Computed values

- HfNbCN (P4/mmm): BEEF-vdW (remark: without LO-TO splitting) highest optical phonon frequency at Γ 561 cm⁻¹
- Pb₂HgSTe₂ (Imm2): HSE06 hybrid DFT calculated bandgap 0.00 eV
- TiCu₅ (Cmmm): DFT (PBEsol) average volume per atom 12.2 A^3/atom
- Cu₂MgSiO₄ (C2/m): DFT (PBEsol) Debye temperature from elastic constants 590.2 K
- η-manganese(II) nitride, uniaxially strained by -2.4% along [001]: DFT (PBEsol) D(E) averaged from about 0.4 eV below to about 0.4 eV above EF 0.657 states/eV per atom, highest Γ-point phonon frequency of the simulation cell 678.1 cm⁻¹, max. atomic spin moment ms 2.373 μB; vs measured: unstrained Mn3N2 (I4/mmm): ordered moment = 3.4 μB (for Mn, 11 K, neutron powder diffraction)
- Ca₂SrWO₆ (C2/m): r2SCAN meta-GGA theoretical density 5.298 g/cm^3, ⟨dNN⟩ 2.055 Å, a-axis lattice constant 9.886 Å, lattice parameter b 5.827 Å, cell parameter along the c axis 5.754 Å, cell angle beta (conventional cell) 122.2 degrees
- La₂AuCuGe₂ (P-6m2): HISS+SOC D(E) averaged from about 0.2 eV below to about 0.2 eV above EF 0.260 states/eV per atom
- IrAl₅ (Pmmm), +2.4% isotropic strain within the (010) plane: HISS calculated bandgap 0.00 eV
- AgBSe₂ (Cc): v2-sregTM me* 0.65 m0
- MgZn₅S₂Se₄ (Cm), under uniaxial strain of -1.5% in the [001] direction, other dimensions fixed: DFT (PBEsol) minimum optical phonon frequency ω_min at the Γ point (imaginary modes negative) 46.43 cm⁻¹, mean high-frequency relative permittivity 6.420, zero-frequency electronic refractive index (directional average) 2.534
- Mo2AlRh (Pmm2): AM05 D(E) averaged from about 0.2 eV below to about 0.2 eV above EF 0.635 states/eV per atom, Fermi-surface average of vF 3.556 10⁵ m/s
- MgTeSe4 (P2/c): r2SCAN meta-GGA minimum optical phonon frequency ω_min at the Γ point (imaginary modes negative) 43.73 cm⁻¹